When orthorhombic Sc₂LiAgTe₄ [Ima2] is calculated with DFT-PBEsol, the atomic volume is 25.5 Å³/atom.
When tetragonal UMn₂Ge₂ [I4/mmm] (+3.6% biaxial strain parallel to (001)) is calculated with HISS (remark: doubtful), the atomic volume is 20.8 Å³/atom. When unstrained UMn2Ge2 (I4/mmm) is measured, the volume is 17.12 Å³/atom (diffraction).
We ran DFT-r2SCAN on orthorhombic In₈Al₂AsPSb₈ [C222] and found that its atomic volume is 32.3 Å³/atom.
When MnRuRhGe [F-43m] (-3% biaxial strain in the (001) plane) is calculated with DFT (LDA), the atomic volume is 12.7 Å³/atom.
When tetragonal tetraiodomethane [I4̄2m] is calculated with HSE06+D3, the atomic volume is 40.7 Å³/atom.
When trigonal SrCd₅Bi₄ [P3̄m1] is calculated with SevenNet-0 (machine-learned potential), the atomic volume is 32.2 Å³/atom.
We ran DFT-r2SCAN on NaBa4Ta3O12 [Im-3m] and found that its atomic volume is 14.2 Å³/atom.
When CH6BF4N3 [R3m] is calculated with HSE06+D3 (remark: doubtful: the pseudopotential, basis or grid may have caused an error), the atomic volume is 9.0 Å³/atom. Experimentally, it has a volume of 9.73 Å³/atom (diffraction).
We ran DFT-PBEsol on hexagonal ZrCrN₂ [P6̄] and found that its atomic volume is 10.5 Å³/atom.
We ran DFT-PBEsol on orthorhombic VB₄ [Immm] and found that its atomic volume is 7.7 Å³/atom.
When Zr4AuIn3 [P4/mmm] is calculated with DFT-HSE06, the atomic volume is 21.2 Å³/atom.
When C12H10Br2CdN2O4 [P-1] is calculated with r²SCAN+D3(BJ), the atomic volume is 11.5 Å³/atom.
When TiRu3CN3 [P3m1] is calculated with DFT-r2SCAN, the atomic volume is 10.3 Å³/atom.
When LiNbIrAl [P-42m] is calculated with DFT-PBEsol, the atomic volume is 14.5 Å³/atom.
When monoclinic PbSn₅S₆ [C2/m] is calculated with TM, the atomic volume is 24.2 Å³/atom.
We ran DFT (LDA) on orthorhombic RuNiCu [Imm2] (5 GPa) and found that its atomic volume is 11.3 Å³/atom.
When tetragonal Ir₂CoNiAl₄ [P4/mmm] is calculated with DFT-r2SCAN, the atomic volume is 12.5 Å³/atom.
We ran rev-vdW-DF2 on monoclinic BiAs₂InSe₂Te₄ [Pm] (-1.5% biaxial strain parallel to (001)) and found that its atomic volume is 28.6 Å³/atom.
When triclinic C₃H₅NS₂ [P1̄] (3 GPa) is calculated with rVV10, the atomic volume is 9.6 Å³/atom. Experimentally, C3H5NS2 (P-1) at ambient pressure has a volume of 11.34 Å³/atom (120 K, diffraction).
When cubic Rh₃Ga [Fm3̄m] is calculated with DFT-PBEsol, the atomic volume is 13.8 Å³/atom.
We ran DFT-r2SCAN on rhombohedral Pb₂Hg₃SSe₄ [R3m] (remark: doubtful: the cells may differ in a second way, such as a distortion that only some of them made, so their differences needn't come from the stated change) and found that its atomic volume is 29.5 Å³/atom.
When trigonal LiCaLuF₆ [P3] is calculated with MACE-MPA-0 (machine-learned potential), the atomic volume is 11.5 Å³/atom.
When B2 VRu [Pm-3m] (+1.2% uniaxial strain along [111]) is calculated with SCAN, the atomic volume is 13.2 Å³/atom. Experimentally, unstrained VRu (Pm-3m) has a volume of 13.50 Å³/atom (diffraction).
We ran DFT-PBEsol on rhombohedral Cd₂Zn₂SSe₃ [R3m] and found that its atomic volume is 24.4 Å³/atom.